[r2SCAN meta-GGA] CoPt3 (space group C2/m): volume = 14 Å³ per atom [observed: CoPt3 (Pm-3m): volume = 14.06 Å³/atom (diffraction)]
[Stillinger-Weber (force field)] HgZn2CdSSe3 (space group Cm), +1.5% biaxial strain in the (001) plane: volume = 25 Å³ per atom
[r²SCAN+D3(BJ)] PoCl (space group C2/m): volume = 31 Å³ per atom
[r²SCAN+SOC] Ga5Hf3 (space group No. 47): volume = 17 Å³ per atom
[HSE06 hybrid DFT] WScMgCaO6 (space group No. 8): volume = 12 Å³ per atom
[HSE06 hybrid DFT] Ti2PdSb3 (space group P-4m2): volume = 20 Å³ per atom
[PET-OMat-S (machine-learned potential)] Be4CsP3 (space group No. 123), at 8 GPa: volume = 15 Å³ per atom
[HSE06 hybrid DFT] Y4Se3STe2 (space group C2): volume = 32 Å³ per atom
[r2SCAN meta-GGA] BaCo2SbAs (space group I4mm) (remark: doubtful: the cells may be in different spin or electronic states, so their differences needn't come from the stated change): volume = 21 Å³ per atom
[HISS] GaAlIn2Se4 (space group No. 121): volume = 25 Å³ per atom
[rVV10] Be4SeS3 (space group No. 107): volume = 17 Å³ per atom
[PBE0] Zn2HgMgTe4 (space group No. 156): volume = 32 Å³ per atom
[DFT (PBEsol)] BaAgF3 (space group No. 221): volume = 18 Å³ per atom
[MACE-MPA-0 (machine-learned potential)] GdNaSe2 (space group No. 166): volume = 27 Å³ per atom
[r²SCAN+rVV10] RuNb4 (space group No. 69): volume = 17 Å³ per atom
[PBEsol+SOC] HgNa2Rb2As2 (space group No. 166): volume = 35 Å³ per atom
[HSE06 hybrid DFT] AuLiAg6Pt4 (space group No. 139): volume = 16 Å³ per atom
[PET-OMat-S (machine-learned potential)] RhIr2Fe (space group No. 119), at 6 GPa: volume = 13 Å³ per atom
[HSE06 hybrid DFT] Al4Ba2Si3Ge (space group No. 115): volume = 22 Å³ per atom
[DFT (PBEsol)] CsAgPo (space group P4/nmm), +1% biaxial strain in the (001) plane: volume = 37 Å³ per atom
[N12] Hg4MgSTe4 (space group No. 119), +1.5% biaxial strain in the (001) plane: volume = 33 Å³ per atom
[PET-OMAD-S (machine-learned potential)] MoWSe6 (space group C2/m): volume = 22 Å³ per atom
[DFT-LDA] Al2GaInN4 (space group No. 111): volume = 12 Å³ per atom
[DFT (PBEsol)] LiLuSTe (space group No. 166): volume = 23 Å³ per atom
[DFT (PBEsol)] BeNaAs (space group No. 129): volume = 17 Å³ per atom [observed: BeNaAs (P63/mmc): volume = 18.85 Å³/atom (diffraction)]
[PET-MAD-S 1.6 (machine-learned potential)] Rh3AsP (space group No. 24): volume = 15 Å³ per atom
[BEEF-vdW] Zn3MgS2Se2 (space group No. 160), -1% uniaxial strain along [0001]: volume = 23 Å³ per atom
[rev-vdW-DF2] PtHfGe (space group No. 186): volume = 18 Å³ per atom
[optB88-vdW] HfNF (space group No. 166): volume = 12 Å³ per atom
[r²SCAN+rVV10] CuNi3Co2 (space group No. 123): volume = 11 Å³ per atom
[r2SCAN meta-GGA] Ga5InP4As2 (space group No. 156): volume = 22 Å³ per atom
[HSE06 hybrid DFT] AlWO4 (space group No. 12): volume = 10 Å³ per atom [observed: volume = 9.78 Å³/atom (diffraction)]